Computed values

Li2TiN2 (space group P-3m1, #164)
functional: PET-OMat-S+D3(BJ) (machine-learned potential)
volume per atom: 8.5 Å3/atom

BN (boron nitride) (space group F-43m, #216)
functional: PET-OMAD-S (machine-learned potential)
bulk elastic modulus: 364 GPa
observed: bulk modulus = 400 GPa (zinc blende, Brillouin scattering)

ScAsO3 (space group R3m, #160)
functional: SevenNet-0+D3(BJ) (machine-learned potential)
E_form: -2.43 eV/atom

SrAl2Te2Se2 (space group Pnc2, #30)
functional: DFT (PBEsol)
average electron effective mass: 0.38 m_0

SrNiP (space group P-6m2, #187), cell parameters taken from SrPtP
functional: rMS-RPBEl
remark: doubtful
maximum spin magnetic moment on a single atom: 0.000 μB

LaHS2 (space group P2_1/m, #11), under uniaxial strain of -3% in the [100] direction, other dimensions fixed
functional: DFT (PBEsol)
remark: without LO-TO splitting
ω_max(Γ): 2555 1/cm

Sc2FeRu (space group P4/mmm, #123)
functional: PBEsol+DMFT
computed band gap: 0.00 eV

Mg2LiAlSe4 (space group Cm, #8)
functional: DFT (PBEsol)
remark: without LO-TO splitting
ω_max(Γ): 403 1/cm

TiMoN2 (space group P312, #149)
functional: r²SCAN-L
volume per atom: 9.9 Å3/atom

HfVS2Te2 (space group P-6m2, #187)
functional: r²SCAN+rVV10
ρ_calc: 6.317 g/cm^3
mean NN distance: 2.635 angstrom
lattice parameter a: 3.553 angstrom
lattice constant c: 13.20 angstrom
mean bond length between the V site and its 6 nearest neighbours: 2.698 angstrom

TiPtCu (space group P4/nmm, #129), cell parameters taken from TiPtAu
functional: HISS
computed band gap: 0.00 eV

InAl2NSb2 (space group Cm)
functional: DFT (PBEsol)
E_form: -0.22 eV/atom

ordered In0.25Ga0.5Al0.25P (space group P-4m2, #115)
functional: revM06
computed band gap: 3.38 eV

ZnSiN2 (zinc silicon nitride) (space group R3m, #160)
functional: HSE06 hybrid DFT
computed smallest direct gap: 2.057 eV

Al2Cu (space group Pmmm, #47)
functional: HSE06 hybrid DFT
remark: doubtful: it relaxed to a cell whose proportions differ from the given one's by over 8%
DOS near E_F (about ±0.2 eV): 0.274 states/eV per atom

Pb3Sn3Se2Te4 (space group C2/m, #12)
functional: SevenNet-0 (machine-learned potential)
G_VRH: 19.46 GPa
E_VRH: 50.02 GPa
VRH Poisson's ratio: 0.285
v_L (polycrystal): 3.034 km/s
v_t (polycrystal): 1.663 km/s
Debye temperature derived from elastic moduli: 173.2 K

SrZrO3 (strontium zirconate) (space group R-3c, #167)
functional: DFT (PBEsol)
minimum optical phonon frequency ω_min at the Γ point (imaginary modes negative): -52.41 1/cm

SrSc2In3 (space group P4/mmm, #123)
functional: HSE06 hybrid DFT
computed band gap: 0.00 eV

AlB2P2As (space group I-4m2, #119), (001) biaxial strain, ε = +1%
functional: AM05
E(ε) − E(0): 2.188 meV atom⁻¹
avg. in-plane stress (+ = tension): 2.307 GPa

YGa4ScN6 (space group P3m1, #156), cell parameters taken from YGa4AlN6
functional: HSE06 hybrid DFT
computed smallest direct gap: 3.378 eV

KLaSSe (space group R3m)
functional: RPA@r²SCAN
E_form: -2.10 eV/atom

Pb2In2STe4 (space group R3m, #160), cell parameters taken from Pb2Bi2STe4
functional: DFT-LDA
DOS near E_F (about ±0.2 eV): 0.321 states/eV per atom

Zr7In (space group Fm-3m, #225)
functional: MS-B86bl
DOS near E_F (about ±0.2 eV): 1.319 states/eV per atom

ScZn3InO6 (space group R3m, #160)
functional: r²SCAN-L
computed smallest direct gap: 1.545 eV